## monoclinic HfNbO₈V₂ (space group C2/m), +2.4% biaxial strain in the (100) plane
PET-OMat-S (machine-learned potential) results
V/N: 11.8 Å^3/atom

## rhombohedral AgMg (space group R3̄m)
SevenNet-0 (machine-learned potential) results
B0: 54 GPa
observed: AgMg (Pm-3m): bulk modulus = 66 GPa

## orthorhombic Ca₂CoF₆ (space group Cmce)
PBE+U results
V/N: 13.3 Å^3/atom

## LaScS2Cl2 (space group R3m), at 6 GPa
GGA-PBE results
a: 4.587 Å
cell parameter along the c axis: 21.86 Å
mass per unit volume: 3.988 g/cc
mean nearest-neighbour distance: 2.658 Å

## orthorhombic ordered Hf₀.₂Ti₀.₈N (space group Immm), at 2 GPa
GFN1-xTB (tight binding) results
V/N: 9.3 Å^3/atom

## orthorhombic GeSc₂SeTe₃ (space group Imm2)
GGA-PBEsol results
remark: doubtful: the gap is so narrow that the bands may be crossed or inverted
calculated minimum direct band gap: 0.210 eV

## ilmenite potassium metaantimonate
r²SCAN results
mass per unit volume: 4.506 g/cc
mean nearest-neighbour distance: 2.118 Å
a: 5.396 Å
cell parameter along the c axis: 18.31 Å
⟨dNN⟩ (K site, 6-fold coordination): 2.735 Å
observed: a = 5.361, c = 18.211 Å (diffraction)

## Pb2SnTiO6 (space group I4/m)
r²SCAN results
electron effective mass: 0.37 m0

## trigonal Ni₂PtSi₆ (space group P3̄m1)
GGA-PBE results
ΔEf: -0.34 eV atom⁻¹

## cubic ordered Si₀.₅Ge₀.₅O₂ (space group F4̄3m)
MACE-MPA-0 (machine-learned potential) results
remark: without LO-TO splitting
highest Γ-point phonon frequency: 1115 cm⁻¹

## rhombohedral ordered In₀.₅Ga₀.₅AlSe₃ (space group R3), +1% uniaxial strain along [11-20]
GGA-PBEsol results
a: 6.538 Å
cell parameter along the c axis: 17.57 Å
mass per unit volume: 5.419 g/cc
mean nearest-neighbour distance: 2.545 Å
minimum distance from Se to its nearest neighbors: 2.525 Å
maximum first-shell bond length around selenium: 2.835 Å

## K2CoPtF6 (space group P4/mmm)
LDA results
remark: doubtful: it includes the strain energy of another functional's geometry
ΔEf: -1.96 eV atom⁻¹

## orthorhombic Hg₄P₄PbSi (space group Amm2), at 1 GPa
GGA-PBEsol results
remark: doubtful
mean density of states in a window of roughly ±0.2 eV centred on EF: 0.303 states/eV per atom

## trigonal CGe₇ (space group P3m1)
PET-OMat-S (machine-learned potential) results
G_VRH: 43.62 GPa
isotropic Young's modulus in the Voigt–Reuss–Hill (VRH) scheme: 107.2 GPa
C11: 121.2 GPa
C12: 44.02 GPa
C13: 25.44 GPa
C33: 163.4 GPa

## monoclinic Bi₂CSe (space group Cm)
GGA-PBE results
⟨dNN⟩ (Se site, 6-fold coordination): 3.085 Å

## TaMoN2 (space group P-6)
LAK results
mean density of states in a window of roughly ±0.4 eV centred on EF: 0.500 states/eV per atom

## SnGeSiN4 (space group Cm), -0.5% biaxial strain in the (001) plane
PBE+D3(BJ) results
calculated minimum direct band gap: 1.276 eV

## rock-salt hafnium nitride (space group Fm3̄m)
GGA-PBE results
remark: doubtful
mean nearest-neighbour distance: 2.274 Å
⟨dNN⟩ (Hf site, 6-fold coordination): 2.274 Å

## orthorhombic ordered Ga₀.₇₅Al₀.₂₅P₀.₅As₀.₅ (space group Amm2), +1.2% uniaxial strain along [010]
GGA-PBE results
V/N: 22.4 Å^3/atom

## monoclinic CN₂NbW₂ (space group Cm), Cm order with 56% unlike pairs
r²SCAN results
mass per unit volume: 12.36 g/cc
mean nearest-neighbour distance: 2.044 Å
a: 10.35 Å
cell parameter along the b axis: 5.747 Å
cell parameter along the c axis: 5.188 Å
angle between the a and c axes of the conventional cell: 119.3 deg

## 27R-SiC (space group R3m), +1% biaxial strain in the (0001) plane
r²SCAN results
V/N: 10.5 Å^3/atom
observed: unstrained SiC (27-layer polytype, R3m): volume = 10.34 Å³/atom (diffraction)

## tetragonal AlCu₂Pt₂ (space group I4/mmm)
SevenNet-l3i5 (machine-learned potential) results
remark: doubtful: it relaxed to a cell whose proportions differ from the given one's by over 8%; without LO-TO splitting
highest Γ-point phonon frequency: 339 cm⁻¹

## BrGe₂N, 2D sheet, on the lattice of Ge2NI
SevenNet-l3i5 (machine-learned potential) results
remark: without LO-TO splitting
highest Γ-point phonon frequency: 512 cm⁻¹

## B2 iron rhodium (space group Pm3̄m), -3% biaxial strain in the (001) plane
PET-OMat-S (machine-learned potential) results
minimum optical phonon frequency ω_min at the Γ point (imaginary modes negative): 191.3 cm⁻¹

## orthorhombic CoNi₂Si₈Ti (space group Cmmm)
PET-OMat-S (machine-learned potential) results
ΔEf: -0.25 eV atom⁻¹

## monoclinic As₄BIn₃ (space group Pm), +3% uniaxial strain along [010]
LDA results
strain energy: 4.946 meV atom⁻¹
axial stress under uniaxial loading (tensile positive): 2.206 GPa

## monoclinic NiSi₄TiZr₂ (space group Pm), -3% biaxial strain in the (010) plane, other dimensions held
GGA-PBEsol results
mean density of states in a window of roughly ±0.2 eV centred on EF: 0.515 states/eV per atom
strain energy: 29.85 meV atom⁻¹
mean in-plane normal stress in the tension-positive convention: -10.63 GPa

## rhombohedral ordered In₀.₆Al₀.₄P₀.₂Sb₀.₈ (space group R3m)
GGA-PBE results
remark: doubtful: the result may have an error that comes from the set-up or the analysis
Al-site bond distance averaged over the first neighbor shell: 2.648 Å

## La3Zr3In2C2 (space group P-4m2)
MACE-MPA-0 (machine-learned potential) results
remark: without LO-TO splitting
highest Γ-point phonon frequency: 443 cm⁻¹

## rhombohedral bismuth scandate (space group R3c)
vdW-DF-C09 results
V/N: 13.5 Å^3/atom
observed: BiScO3 (C2): volume = 13.73 Å³/atom (diffraction)

## NbWTi2O8 (space group Immm)
vdW-DF-cx results
mean density of states in a window of roughly ±0.4 eV centred on EF: 0.513 states/eV per atom

## cubic Ge₄Si₃Ta (space group P4̄3m)
GGA-PBE results
remark: without LO-TO splitting
highest Γ-point phonon frequency: 349 cm⁻¹